DFT results

Experimentally, C18H14O2S2 (P-1) has a volume of 10.94 Å³/atom (293 K, diffraction). Calculations on C18H14O2S2 (#2) with r²SCAN+D3(BJ) yield a volume per atom of 10.2 Å³/atom.